Simulation summary

With DFT (PBE), we obtain for Ti [Fm-3m] an average volume per atom of 17.4 Å3/atom. When Ti (P63/mmc) is measured, the volume is 17.64 Å³/atom (diffraction).